Calculated properties

Within a thermal average over PBEsol's bands (fitted to HSE06's), K3Ag3As2 (space group R-3m) is found to have an electron effective mass for conductivity calculations of 0.29 m_0. Within r²SCAN, MAB phase manganese aluminium boride is found to have a maximum local moment m_max of 2.39 Bohr magnetons, a Js of 0.00 T, an absolute DOS spin polarization at EF of 0.00 % and a ferromagnetic stabilization energy relative to the lowest competing magnetic order of -126 meV per magnetic atom. Experimentally, it has an ordered moment of 0.71 μB (for Mn, 1.6 K, neutron powder diffraction). CuCr2Se4 (space group Fd-3m) (gap: HSE06, wavelength: 193, period: 100, width: 30, height: 150) was studied in an index that was given by hand (remark: with an index that was given by hand), where its WGP extinction ratio at 193 nm equals 15.2 dB, its TM transmittance of the wire-grid polarizer at 193 nm equals 27 %, its real part of the film's complex refractive index at 193 nm equals 1.31 and its film extinction coefficient at 193 nm equals 1.87. BaSr4O5 (space group C2/m) was studied in the Bethe-Salpeter equation for an X-ray absorption spectrum (on r2SCAN's bands), where its Bethe–Salpeter O 1s photoabsorption cross section at the lowest-energy peak equals 2.13 Mb. calcite-type ScBO3 (space group R-3c) was studied in Boltzmann equation in r2SCAN, where its Wigner coherence term as a fraction of the total lattice thermal conductivity at 300 K (r2SCAN, Boltzmann transport) equals 2.30 %, its κL,max/κL,min at 300 K (r2SCAN, BTE) equals 1.07, its lowest directional κL at 300 K (r2SCAN) equals 17.16 W m⁻¹ K⁻¹, its mean relative spectral width of the phonon modes at 300 K from Boltzmann transport theory at the r²SCAN level equals 1.09 % and its average lattice thermal conductivity at 300 K from the Boltzmann transport equation with r2SCAN equals 17.94 W m⁻¹ K⁻¹. Measurements on it find a thermal conductivity of 23 W/(m K) (along c, 300 K, absolute steady-state longitudinal heat flow). Within r2SCAN+U, potassium trifluorochromate(II) (space group I4/mcm) is found to have a theoretical minimum direct energy gap of 2.04 eV. calcium-ferrite-type CaGa2O4 (space group Pnma) was studied in r²SCAN, where its clamped-ion dielectric permittivity ε(∞) equals 3.96. ZnBiAs (space group P1) (gap: HSE06) was studied in Meep, on r2SCAN, where its mask-induced best-focus difference between two pitches equals 14.7 nm and its contrast for dense lines and spaces on the mask equals 92.6 %. Within r2SCAN+rVV10, dihafnium selenide (space group Pnnm) is found to have a cell volume per atom of 19 Å3/atom. D023-ZrGa3 (space group I4/mmm) was studied in DFT-LDA, where its cell volume per atom equals 16 Å3/atom. Within strained cells' levels (r2SCAN, without spin-orbit coupling), wurtzite magnesium telluride is found to have a valence-band deformation potential of 2.1 eV. Within perturbation theory (r2SCAN), Mg2CdZn2Te5 (space group C2) (temperature: 900, bands: hse06, carriers: holes, doping: 19) is found to have an ε∞ (AMSET input) of 6.4. Within r²SCAN, Sc4GaS3 (space group I4/mmm) is found to have a r2SCAN plasma frequency of 3.39 eV, a r2SCAN square-wire resistivity ρ (w = 8 nm, T = 300 K) of 50.4 μΩ cm, a Ziman resistivity ρe-ph at T = 77 K (r²SCAN) of 2.33 μΩ cm, an electron transport lifetime τtr at 300 K (Drude model, r2SCAN) of 18.1 fs, a temperature coefficient of the phonon-limited resistivity at 300 K of 0.391 % per K and a ρ_max/ρ_min over crystal directions in r2SCAN of 1.03. ScInS3 (space group Cmc21) was studied in AMSET without the carriers' screening of phonons (r2SCAN's bands fitted to HSE06's, with spin-orbit coupling), where its μn at 900 K from AMSET equals 3 cm2/V·s, its maximum n-type power factor at 900 K (AMSET) equals 10.1 μW/(cm K²), its Seebeck coefficient calculated with AMSET at 900 K and an electron concentration of 10¹⁹ cm⁻³ equals -541 μV/K, its ZT at optimal n-type doping (T = 900 K, assumed κL) equals 0.71, its second-best-axis μn at 900 K computed with AMSET equals 5 cm2/V·s and its intrinsic electron–polar-phonon scattering rate at 900 K equals 432.1 per ps. Within isotropic Eliashberg theory in PBEsol, HoCd2 (space group P6/mmm) is found to have a superconducting critical temperature Tc from the isotropic Eliashberg equations of 0.4 K. Within r²SCAN, Mn4C (space group Pm-3m) is found to have a shear modulus G of 94 GPa and an E of 216 GPa. Zn3BeS4 (space group R3m) was studied in BSE on r2SCAN, where its S K-edge linear dichroism equals 0.10 Mb and its BSE depth of the lowest-energy S K-edge XAS peak below the CBM equals -0.6 eV. Within r2SCAN+D4, selenium(IV) fluoride (space group P212121) is found to have a cell volume per atom of 15 Å3/atom. Na2NpSe3 (space group C2/m) (gap: HSE06, wavelength: 248, thickness: 500) was studied in r2SCAN+rVV10 with independent particles and HSE06's gap, where absorption reaches 1 per μm, where its photon energy at α = 1 × 10⁴ cm⁻¹ equals 2.38 eV. In2V2O7 (space group C2/m) was studied in r2SCAN+U, with HSE06's ε∞, where its static dielectric constant ε0 equals 34. Sc2Si (space group Pnma) was studied in r2SCAN+rVV10, where its net magnetic moment μ equals 0.6 μB/atom. Mg2CdZn2Se5 (space group Imm2) was studied in HSE, where its theoretical energy gap equals 2.4 eV. Within r²SCAN, dititanium nitride (space group P4/nmm) is found to have a net magnetic moment μ of 0.0 μB/atom. Within DD-r2SCANH with spin-orbit coupling, Sr14Nb6O29 (space group P1) is found to have a theoretical energy gap of 6.0 eV.